Formula; Symmetry; Case; Functional; Remark; Result; measured
Cu2PdZn4; I4/mmm, No. 139; -; DFT (PBEsol); without LO-TO splitting; highest zone-center phonon 262 cm-1; -
Ca2PdSe; R-3m; -; DFT (PBEsol); -; "shear modulus (Hill average) 24.71 GPa; Young's modulus (Hill average) 63.50 GPa; elastic constant C11 78.95 GPa; elastic constant C12 28.16 GPa; elastic constant C13 37.30 GPa"; -
MgHg2MnTe4; P-4m2, No. 115; -; DFT (PBEsol); not the ground state; "elastic constant C13 35.37 GPa; elastic constant C33 48.53 GPa; elastic constant C44 16.85 GPa; largest spin moment on one atom 4.310 μB; Poisson's ratio (Hill average) 0.363; longitudinal speed of sound in a polycrystal 3.033 km/s"; -
InAl3AsBi3; R3m, No. 160; -; DFT (PBEsol); -; "density of states within about 0.2 eV of the Fermi level 0.077 states/eV per atom; shear modulus (Hill average) 20.62 GPa; Young's modulus (Hill average) 53.70 GPa; elastic constant C11 74.36 GPa; elastic constant C12 32.82 GPa; elastic constant C13 26.47 GPa"; -
ordered Mg0.25Cd0.25Hg0.5Se; Pm, No. 6; -; HSE06 hybrid DFT; without LO-TO splitting; highest zone-center phonon 269 cm-1; -
chalcopyrite AgAlSe2; I-42d, No. 122; uniaxially strained by -1% along [001]; r2SCAN meta-GGA; -; volume 24.6 Å³/atom; unstrained AgAlSe2 (I-42d): volume 23.83 Å³/atom (diffraction)
NbMoS3Se; P3m1, No. 156; uniaxially strained by -0.75% along [11-20]; r²SCAN+D3(BJ); -; theoretical band gap 0.00 eV; -
stannite Cu2ZnSiTe4; I-42m, No. 121; uniaxially strained by -1.5% along [110]; r2SCAN meta-GGA; -; "lattice constant a 5.934 Å; lattice constant c 12.00 Å; density 5.747 g/cm³; mean distance to the nearest neighbour 2.564 Å; shortest distance from Zn to its first shell of neighbours 2.655 Å; longest distance from Zn to its first shell of neighbours 2.670 Å"; "unstrained Cu2ZnSiTe4 (stannite, I-42m): density 5.77 g/cm³ (300 K, X-ray); unstrained Cu2ZnSiTe4 (tetragonal, I-42m): a = 5.961, c = 11.789 Å"
Rb2PoCl6; Fm-3m, No. 225; -; MS-B86bl; -; theoretical smallest direct gap 3.759 eV; -
MnRuP4; P2/m, No. 10; -; r2SCAN meta-GGA; doubtful; formation energy -0.52 eV/atom; -
MnCoNi3; Cm, No. 8; -; DFT-LDA; doubtful: it includes the strain energy of another functional's geometry; formation energy 0.07 eV/atom; -
Mg2ScTaO6; R3, No. 146; -; MACE-MPA-0 (machine-learned potential); -; bulk modulus 157 GPa; -